First-principles data

ZnAgLa<sub>3</sub> (No. 63); r²SCAN; volume: 29.5 Å³/atom
Gd<sub>2</sub>O<sub>2</sub>ICl (No. 99); r2SCAN+rVV10; volume: 20.8 Å³/atom
Zn<sub>3</sub>AgMg<sub>4</sub> (No. 166); r²SCAN; volume: 17.5 Å³/atom
AgCs<sub>2</sub>Br<sub>2</sub>F<sub>2</sub> (No. 64); r2SCAN+rVV10; volume: 28.2 Å³/atom
Ti<sub>2</sub>ThO<sub>6</sub> (No. 12); r²SCAN; volume: 12.9 Å³/atom; vs observed: volume = 12.84 Å³/atom (diffraction)
C<sub>5</sub>H<sub>17</sub>N<sub>2</sub>NaO<sub>11</sub>P<sub>2</sub> (No. 2); r2SCAN+rVV10; volume: 8.6 Å³/atom; vs observed: volume = 8.98 Å³/atom (193 K, diffraction)
FeTiC (No. 189); r²SCAN; volume: 9.6 Å³/atom
Ir<sub>3</sub>BaSi<sub>7</sub> (No. 167); r²SCAN; volume: 16.1 Å³/atom
NaSeS<sub>2</sub> (No. 15); r2SCAN+rVV10; volume: 24.2 Å³/atom
Ni<sub>2</sub>NaAtO<sub>6</sub> (No. 146); r2SCAN+U; volume: 11.7 Å³/atom
V<sub>6</sub>ZrGe<sub>6</sub> (No. 191); r²SCAN; volume: 14.9 Å³/atom
Bi<sub>3</sub>SnPt<sub>4</sub>Ba<sub>2</sub> (No. 115); r2SCAN+rVV10; volume: 25.5 Å³/atom
Ni2FeGa (P4/mmm); r²SCAN; volume: 11.7 Å³/atom
Mn<sub>8</sub>Ca<sub>5</sub>Sr<sub>3</sub>O<sub>21</sub> (No. 1); r2SCAN+U; volume: 12.1 Å³/atom
YCe<sub>5</sub>S<sub>6</sub> (No. 12); r²SCAN; volume: 23.8 Å³/atom
MnGeN<sub>2</sub> (No. 33); r²SCAN; volume: 11.8 Å³/atom